Task: estimate the rigid-ion Morse (force field) result for alpha-cristobalite SiO2 (P43212).
Answer: cell volume per atom 13.3 Å3/atom
Experimentally, SiO2 (P43212) has a volume of 14.35 Å³/atom (diffraction).

Task: estimate the HSE06@PBE result for Sr3O2Te (P-3m1).
Answer: calculated electronic band gap 1.13 eV